Formula	Space group	System	Functional	Remark	Result	lab value
Mg8Te7O	P3m1	-	PET-MAD-S 1.6 (machine-learned potential)	-	shear modulus (Hill average) 14.38 GPa; Young's modulus (Hill average) 38.55 GPa; highest zone-centre vibration of the computed cell 414.9 cm⁻¹; energy of mixing from MgTe and MgO in the P63mc structure 110.9 meV/atom; Poisson's ratio (Hill average) 0.341; longitudinal speed of sound in a polycrystal 3.930 km/s	-
MnRhTe	F-43m	-	DFT-LDA	-	density of states within about 0.2 eV of the Fermi level 0.405 states/eV per atom; mean Fermi velocity 4.941 10⁵ m/s; spin polarisation near the Fermi level 99.77 %; largest spin moment on one atom 3.576 μB	-
Zr4Hf4SiGe3	I4mm	-	HSE06 hybrid DFT	-	density of states within about 0.4 eV of the Fermi level 0.549 states/eV per atom	-
BaSrZnP2	Cmc21	-	mBEEF	-	mean electron effective mass 0.37 electron masses	-
WV2C3	Amm2	-	HSE06 hybrid DFT	-	net magnetic moment 0.29 μB per atom	-
LaTlSe2	R-3m	-	r2SCAN+SOC	-	hole mass (harmonic mean over directions) 0.325 m_e	-
BaPtAl3	I4mm	-	optPBE-vdW	-	formation energy -0.68 eV per atom	-
ZrMoS4	Pmmn	+3.6% uniaxial strain along [100]	GFN1-xTB (tight binding)	doubtful: it relaxed to a cell whose proportions differ from the given one's by over 8%; without LO-TO splitting	highest zone-center phonon frequency 333 cm⁻¹	-
Mg4N2BrI	R-3m	-	GGA-PBEsol	-	hole mass (harmonic mean over directions) 0.336 m_e; shear modulus (Hill average) 48.20 GPa; Young's modulus (Hill average) 119.4 GPa; elastic constant C11 189.7 GPa; elastic constant C12 44.42 GPa	-
MgZn2S3	P3m1	at 0.5 GPa	GGA-PBEsol	-	lowest optical phonon at the zone centre (negative if imaginary) 56.61 cm⁻¹; mean lattice thermal conductivity at 300 K 16.91 W/(m K); lattice thermal conductivity across the c axis at 300 K 18.66 W/(m K); lattice thermal conductivity along the c axis at 300 K 13.40 W/(m K); mean lattice thermal conductivity at 300 K with a single isotope of each element 17.67 W/(m K)	-
CaB2C2	I4/mcm	-	PET-OMAD-S (machine-learned potential)	without LO-TO splitting	highest zone-center phonon frequency 1308 cm⁻¹	-
Co2Fe3	C2/m	-	r2SCAN meta-GGA	without LO-TO splitting	highest zone-center phonon frequency 302 cm⁻¹	-
SbSF	Pnma	-	DFT-LDA	-	formation energy -1.23 eV per atom	-
TaNb2Al9	Fmmm	-	WC	-	formation energy -0.39 eV per atom	-
CdSiS3	R-3	-	PET-OMat-S+D3(BJ) (machine-learned potential)	-	bulk modulus 81 GPa	-
C2GeSi7	Imm2	-	rev-vdW-DF2	-	density of states within about 0.2 eV of the Fermi level 0.049 states/eV per atom	-
TlSb2O4Br	P4/mmm	-	M11	-	onset of strong absorption (10 per μm) 7.242 eV; reflectance at 589 nm 11.34 %; refractive index at 589 nm 2.015; extinction coefficient at 589 nm 0.000; refractive index at 193 nm 2.412; extinction coefficient at 193 nm 0.000	-
La2Pd3	Immm	-	GGA-PBEsol	-	density of states within about 0.2 eV of the Fermi level 0.719 states/eV per atom; shear modulus (Hill average) 16.79 GPa; Young's modulus (Hill average) 47.62 GPa; Poisson's ratio (Hill average) 0.418; longitudinal speed of sound in a polycrystal 3.609 km/s; transverse speed of sound in a polycrystal 1.356 km/s	-
Sr2SnPbSi	Pm	-	GGA-PBEsol	-	volume 30.1 Å³ per atom	-
Ba3Eu3Ca2Mg4	I4/mmm	-	GGA-PBEsol	not the ground state	energy of mixing from Ba3CaMg2 and Eu3CaMg2 in the P4/mmm structure 25.14 meV/atom; Poisson's ratio (Hill average) 0.253; longitudinal speed of sound in a polycrystal 2.819 km/s; transverse speed of sound in a polycrystal 1.621 km/s; elastic Debye temperature 158.9 K	-
K2HfTaO6	Fm-3m	-	SCAN+rVV10	-	formation energy -2.93 eV per atom	-
Ta6CN2	P-31m	-	BLYP	-	volume 14.1 Å³ per atom	-
Ga2AlAsSb2	P3m1	-	GGA-PBEsol	without LO-TO splitting	highest zone-center phonon frequency 326 cm⁻¹	-
BiRhI6	C2	-2.25% uniaxial strain along [100], other dimensions held	r2SCANh	-	theoretical band gap 1.79 eV	-
Ba2Ag5BiSe6	C2/m	-	r2SCAN meta-GGA	-	volume 26.3 Å³ per atom	-
VW2	I4/mmm	-	rev-vdW-DF2	-	density of states within about 0.2 eV of the Fermi level 0.452 states/eV per atom; mean Fermi velocity 6.895 10⁵ m/s	-
Zr4RhGa	I422	-	r2SCAN meta-GGA	-	resistivity times mean free path, ρλ (along c) 9.689 10⁻¹⁶ Ω m²	-
Hg4S2SeTe	I-42m	-	PET-MAD-S 1.6 (machine-learned potential)	-	bulk modulus 48 GPa	-
LaYMo2N6	Amm2	-	GGA-PBEsol	-	transverse speed of sound in a polycrystal 3.260 km/s; elastic Debye temperature 449.7 K	-
ZrRh2	Fd-3m	-	MACE-MPA-0 (machine-learned potential)	-	shear modulus (Hill average) 63.30 GPa; Young's modulus (Hill average) 169.0 GPa; elastic constant C11 235.9 GPa; elastic constant C12 138.3 GPa; elastic constant C44 75.35 GPa; Poisson's ratio (Hill average) 0.335	-
stannite copper cadmium tin selenide	-	+3% uniaxial strain along [001]	HSE06 hybrid DFT	-	volume 25.0 Å³ per atom	unstrained Cu2CdSnSe4 (I-42m): volume 24.26 Å³/atom (diffraction)
Rh2Cu3	R-3m	on the lattice of Au2Cu3	HSE06 hybrid DFT	-	density of states within about 0.2 eV of the Fermi level 0.410 states/eV per atom; spin polarisation near the Fermi level -46.82 %; largest spin moment on one atom 1.248 μB	-